formula	symmetry	case	measured	method	remark	result
ZnAs	Pbca	-	a = 5.661, b = 7.277, c = 7.56 Å (100 K, diffraction, on the paper's own axes)	revPBE+D3	-	unit-cell parameter a 5.605 Å; unit-cell parameter b 7.181 Å; c-axis lattice parameter 7.442 Å
ω-WB2	-	-	bulk modulus 349 GPa (powder, ultrasonic)	HSEsol	-	bulk modulus B_0 358 GPa
alpha-CsCl	Pm-3m	-	volume 34.84 Å³/atom (diffraction)	PBEsol, at 300 K with vibrations, on the crystal relaxed again in that	-	volume 35 Å³ per atom
monoclinic K3YF6	#14	-	a = 6.338, b = 6.543 Å (single crystal, single-crystal X-ray diffraction, on the paper's own axes)	LDA	-	unit-cell parameter a 6.127 Å; unit-cell parameter b 6.409 Å; c-axis lattice parameter 10.447 Å; unit cell parameter beta 123.92 °
tetragonal LaAu2Ge2	#139	-	a = 4.422, c = 10.45 Å (ThCr2Si2-type tetragonal, 300 K, powder XRD)	r2SCAN+D4	-	unit-cell parameter a 4.452 Å; c-axis lattice parameter 10.461 Å
NbAu2	P6/mmm	-	-	r2SCANh	-	formation enthalpy -0.2 eV atom⁻¹
orthorhombic BaFe2Se3	#62	-	volume 25.21 Å³/atom (300 K, diffraction)	B3LYP	-	volume 28 Å³ per atom
B1 PbSe	-	-	zone-centre TO phonon 44 cm⁻¹ (300 K)	vdW-DF3-opt2	without LO-TO splitting	highest-frequency Γ mode without LO–TO splitting 50 cm-1
cubic Co2TiSi	#225	-	a = 5.733 Å (L2_1 Heusler, 300 K)	r2SCAN+D4	-	unit-cell parameter a 5.699 Å
Rb4Ge(P2Se6)2	Pca21	-	a = 14.188, b = 7.357, c = 24.291 Å (293 K, diffraction, on the paper's own axes)	revPBE	it relaxed far from the starting structure	unit-cell parameter a 15.516 Å; unit-cell parameter b 8.103 Å; c-axis lattice parameter 25.645 Å
M'-YTaO4	-	-	a = 5.11, c = 5.292 Å (XRD, on the paper's own axes)	LAK	-	unit-cell parameter a 5.145 Å; unit-cell parameter b 5.513 Å; c-axis lattice parameter 5.347 Å; unit cell parameter beta 96.02 °
triclinic CuWO4	-	-	-	vdW-DF2	in its own antiferromagnetic order	magnetic moment per atom 0.0 μB per atom
hexagonal Laves phase ScOs2	-	-	-	B3LYP	-	Os spin moment 0.24 μ_B
cubic YPtSb	#216	-	-	r²SCAN	-	formation enthalpy -1.4 eV atom⁻¹
orthorhombic Ba3Er2P4S16	#60	-	volume 24.56 Å³/atom (293 K, diffraction)	vdW-DF3-opt2	-	volume 24 Å³ per atom
monoclinic Na2Zn3(SeO3)4	#15	-	-	revTPSS	-	formation enthalpy -1.2 eV atom⁻¹
monoclinic H4B2O4	#14	-	-	optB88-vdW	-	unit-cell parameter a 7.247 Å; unit-cell parameter b 7.652 Å; c-axis lattice parameter 6.907 Å; unit cell parameter beta 114.56 °
CrCl2	Pnnm	-	-	HSE	-	calculated bandgap 3.9 eV
cubic GaAs	-	-	formation enthalpy -74.1 kJ/mol, or -0.384 eV/atom (zincblende, 298.15 K)	r²SCAN	-	formation enthalpy -0.5 eV atom⁻¹
L12 FePd3	#221	-	-	AM05	-	volume 14 Å³ per atom
MnSiO3	P21/c	-	-	B3LYP	in its own antiferromagnetic order	magnetic moment per atom 0.0 μB per atom
cubic USi3	#221	-	-	BEEF-vdW	-	magnetic moment per atom 0.0 μB per atom
K	Im-3m	-	a = 5.33 Å (bcc)	r2SCANh	-	unit-cell parameter a 5.351 Å
CrB	Cmcm	-	-	BEEF-vdW	-	magnetic moment per atom 0.0 μB per atom
trigonal FeI2	#164	-	-	r²SCAN	-	volume 34 Å³ per atom
AgAlTe2	I-42d	on the r2SCAN+rVV10 structure	band gap 2.27 eV (chalcopyrite, direct)	G0W0 from r2SCAN	-	calculated bandgap 2.3 eV
tetragonal Fe2As	#129	-	-	r²SCAN	-	magnetic moment per atom 1.8 μB per atom
orthorhombic EuMnO3	#62	-	-	HSEsol	-	calculated bandgap 1.6 eV
wurtzite CdSe	-	-	static permittivity 10 (300 K)	PBE+D3	-	ε_s 11
monoclinic Hg3Se2Br2	#12	-	a = 17.529, b = 9.408, c = 9.775 Å (on the paper's own axes)	r²SCAN	-	unit-cell parameter a 17.902 Å; unit-cell parameter b 9.530 Å; c-axis lattice parameter 9.918 Å; unit cell parameter beta 90.61 °
monoclinic TeCl4	#15	-	formation enthalpy -77.2 kcal/mol (298 K)	r2SCAN-L	-	formation enthalpy -0.7 eV atom⁻¹
chernovite (YAsO4)	-	-	a = 7.039, c = 6.272 Å (chernovite, single crystal)	BEEF-vdW	-	unit-cell parameter a 7.156 Å; c-axis lattice parameter 6.360 Å